Calculated properties

Compound  Symmetry  System  Theory  Calculated band gap [eV]  experiment
YAlO$_3$ (yttrium orthoaluminate)  R-3c, #167  (11-20) face, 10.5 Å thin film  GGA-PBEsol  4.1  -
ScTiN2  Pmmn  (010) surface, 8.8 Å film  GGA-PBE  0.0  -
Ru5Rh  C2/m  -  GGA-PBE  0.0  -
SrI$_2$ (strontium iodide)  Pnma, #62  (100) face, 6.3 Å thin film  HSE06@PBE  4.9  -
Bi$_2$O$_3$ (bismuth oxide)  R-3c, #167  (0001) face, 4.6 Å thin film  PBE+D3(BJ)  1.9  bulk Bi2O3 (α, monoclinic, P21/c): band gap = 2.8 eV
(110) B3 aluminum phosphide surface  -  9.7 Å thin film  GGA-PBEsol  1.0  bulk AlP (cubic, F-43m): band gap = 2.4 eV (298 K)
(110) rutile titanium dioxide surface  P4$_2$/mnm, #136  9.7 Å thin film  r²SCANh  2.6  bulk TiO2 (rutile, P42/mnm): band gap = 3.03 eV (direct forbidden)
ordered CuBr$_{0.5}$Cl$_{0.5}$  Cm, #8  -  HSE06  2.3  -
Al$_3$As$_2$Sb  I-4m2, #119  -  MS2  1.5  -
(111) diamond-cubic germanium surface  -  H-passivated thin film, t = 16.3 Å  LDA  0.3  -
In$_3$Ni$_2$  -  slab model of the (0001) surface, thickness: approx. 10 Å  GGA-PBEsol  0.0  -
NbCrSe$_4$  Pmn2$_1$, #31  two-dimensional crystal, 2-layer slab  HSE06  0.0  -
(001) B20 BeAu surface  -  11.6 Å thin film  GGA-PBE  0.0  bulk BeAu (P213): band gap = 0 eV (a metal, no gap)
Cs2SnI6  Fm-3m  -  PBE0@PBE  1.7  -
(10-10) wurtzite boron nitride surface  -  6.6 Å thin film  HSE06@PBE  5.5  bulk BN (hexagonal, P63/mmc): band gap = 6.0 eV
(010) ordered Mg$_{0.5}$Zn$_{0.5}$O surface  Pmc2$_1$, #26  11.2 Å thin film  HSE06@PBE  3.5  Mg0.5Zn0.5O (alloy): band gap = 4.5 eV (film, metastable solid solution)
W2MoS6  Cm  -  HSE06@PBE  1.4  -
(100) HgAg$_2$SiTe$_4$ surface  I-42m, #121  15.5 Å thin film  vdW-DF-cx  0.8  -
AlGaSeS  -  sheet  HSE06  3.0  -
InAlPAs  R3m  (11-20) surface, 10.3 Å film  HSE06@PBE  1.5  -
ordered W$_{0.5}$Mo$_{0.5}$S$_2$  Cm, #8  -  PBE+D3(BJ)  0.8  W0.5Mo0.5S2 (alloy, P63/mmc): band gap = 1.4 eV (photoluminescence at ambient conditions)
Mo (molybdenum)  -  slab model of the (111) surface, thickness ~13 Å, Nb replacing the outermost Mo atoms  WC  0.0  -
ordered AlAs$_{0.5}$P$_{0.5}$  P-4m2, #115  -  GW (G0W0@PBE)  1.8  -
(001) ZrHf$_2$C$_3$ surface  Immm, #71  4.9 Å thin film  LDA  0.0  -